Within DFT (r2SCAN), a two-dimensional structure of GeAsSe (in-plane ε_xx = ε_yy = +3%) is found to have a computed smallest direct gap of 1.904 eV.
Within DFT (PBEsol), trigonal Sn₇Si₅ in P3m1, trigonal (0.5 GPa) is found to have a change in volume of -0.894 %.
Within revTPSS, a two-dimensional structure of Sb₄Se₃Te₃ (remark: doubtful: it includes the strain energy of another functional's geometry) is found to have a formation energy of -0.20 eV/atom.
trigonal Al₂ScLuO₆ in P3m1, trigonal was studied in DFT (PBE), where its formation energy equals -3.06 eV/atom.
tetragonal CoNi₄Si₁₀ in I4/m, tetragonal was studied in DFT-LDA, where its formation energy equals -0.44 eV/atom.
cubic CsPbBr3 in Pm-3m (-2.4% uniaxial strain along [111], other dimensions held) was studied in DFT (PBEsol), where its mean distance to the nearest neighbour equals 3.151 Å, its shortest distance from Pb to its first shell of neighbours equals 2.916 Å and its longest distance from Pb to its first shell of neighbours equals 2.916 Å.
Within rSCAN, tetragonal niobium phosphide in I4₁md, tetragonal is found to have a lowest optical phonon at the zone centre (negative if imaginary) of 182.1 cm⁻¹.
A two-dimensional structure of Ge₂SSe was studied in DFT (PBEsol), where its computed smallest direct gap equals 1.077 eV.
A two-dimensional structure of InGaS₂ (at the lattice parameters of InGaSe₂) was studied in revPBE, where its computed smallest direct gap equals 1.058 eV.
Within PET-MAD-S 1.6 (machine-learned potential), cubic BaLi₄La in F4̄3m, cubic is found to have a lowest optical phonon at the zone centre (negative if imaginary) of 70.70 cm⁻¹.
Within DFT-LDA, hexagonal TaMoS₂Te₂ in P6̄m2, hexagonal is found to have a volume of 20.8 Å³/atom.
orthorhombic Cs₃RbCl₄ in Cmmm, orthorhombic was studied in DFT (PBE), where its volume equals 35.7 Å³/atom.
In the lab, KI (Fm-3m) shows a volume of 43.78 Å³/atom (diffraction). B2 potassium iodide was studied in DFT (PBEsol), where its volume equals 37.9 Å³/atom.
SbGaAlN3 in Cc was studied in vdW-DF2, where its hole mass (harmonic mean over directions) equals 0.977 m_e.
Within DFT (PBEsol), hexagonal LuAuSn in P6₃mc, hexagonal (1.5 GPa) is found to have a density of states at the Fermi level of 0.148 states/eV per atom.
trigonal Sn₃PtSe₈ in P3̄m1, trigonal (biaxially strained by -1% in the (0001) plane) was studied in rev-vdW-DF2, where its energy relative to the unstrained cell equals 1.874 meV/atom and its mean in-plane stress, positive in tension equals -1.225 GPa.
Within DFT (r2SCAN), a sheet of WSSe (+2% uniaxial strain along a shortest lattice vector) is found to have an ionization potential of 5.59 eV.
Within rigid-ion Morse (force field), rhombohedral ScAl₃O₆ in R3, rhombohedral ([0001] axis strained uniaxially by +1.2%) is found to have a volume of 9.3 Å³/atom.
rhombohedral AlIn₃PSb₃ in R3m, rhombohedral was studied in PET-OMat-S+D3(BJ) (machine-learned potential), where its bulk modulus equals 49 GPa.
A sheet of Tl2Ga2SSe3 was studied in hybrid DFT (HSE06) (remark: doubtful), where its ionization potential equals 6.85 eV.
Within DFT (PBEsol), RuNiGe4 in R-3m is found to have a density of states within about 0.2 eV of the Fermi level of 0.483 states/eV per atom.
Within RPBE, tetragonal Mo₃Fe₃Ga₂C₂ in P4̄m2, tetragonal (remark: doubtful: it includes the strain energy of another functional's geometry) is found to have a formation energy of 0.04 eV/atom.
tetragonal Mn₆ZnGeC₂ in P4/mmm, tetragonal was studied in DFT-LDA (remark: without LO-TO splitting), where its highest zone-center phonon equals 771 cm-1.
Within DFT (PBE), Li4InVO6 in Cm (+0.5% biaxial strain in the (001) plane) is found to have a volume of 12.2 Å³/atom.